crystal & space group & case & functional & remark & result & experiment \\
\hline
rock-salt zirconium(IV) carbide(110) surface & - & terminated by a half layer of ZrC over ZrC & DFT-r2SCAN & - & vacuum work function 3.72 eV & ZrC (Fm-3m): work function = 3.5 eV \\
monoclinic YScO2Se & P2_1/m, monoclinic & point defect V_O, Wyckoff position 2e at (0.97, 0.25, 0.1) & DFT-HSE06 & further charges may be stable & (2+/+) charge transition level above the VBM 1.97 eV; (2+/+) charge transition level below the CBM 1.28 eV; (+/0) charge transition level above the VBM 2.26 eV; (+/0) charge transition level below the CBM 0.98 eV & - \\
Gd0.875Y0.125VO3 & Pnma, orthorhombic & randomly mixed alloy & DFT-HSE06 & - & calculated VBM–CBM gap 2.35 eV & - \\
tungsten aluminium boride MAB phase(100) surface & - & terminated by WAlB over WAlB & DFT-r2SCAN & - & vacuum work function 4.80 eV & - \\
Bi2Fe1.5Al2.5O9 & Pbam & random alloy & r2SCAN+U & - & mean first-shell distance R for Fe–O pairs 1.98 Å; mean first-shell distance R for Al–O pairs 1.85 Å & - \\
cubic Sc2O3 (scandium(III) oxide) & Ia-3, cubic & diffusion of interstitial Pt, bixbyite, +2 charge state & DFT-r2SCAN & - & energy barrier for three-dimensional migration 1.33 eV & - \\
hexagonal ErMn2(10-10) surface & P6_3/mmc, hexagonal & terminated by Er2Mn over Mn & DFT-r2SCAN & - & vacuum work function 3.47 eV & - \\
tetragonal Hf2Pd2InSb(001) surface & I-42d, tetragonal & terminated by Hf2InSb over 2 Pd, from the bulk band edges & DFT-HSE06 & - & electron affinity 3.83 eV & - \\
cubic Ni3Si (trinickel silicide) & Pm-3m, cubic & dilute limit of Mg doping & DFT-r2SCAN & it replaces Si; with a chemical potential of -1.75 eV for the replaced atom & impurity solution energy relative to its pure element -0.07 eV & - \\
orthorhombic Ba2In2O5 (barium indium oxide) & Ima2, orthorhombic & point defect H_i, at the allowed chemical potentials that minimize its formation energy & r2SCAN with HSE06 band edges & - & formation energy in the +1 charge state with the Fermi level at the valence band maximum -0.93 eV; formation energy in the -1 charge state with the Fermi level at the valence band maximum 3.01 eV & - \\
monoclinic CuInSeS(110) surface & Cc, monoclinic & terminated by S over In, from the bulk band edges & DFT-r2SCAN & - & electron affinity 5.05 eV & - \\
Gd6IrO12 & R-3 & neutral Ir vacancy, Ir-rich & DFT-r2SCAN & - & E_form 8.82 eV & - \\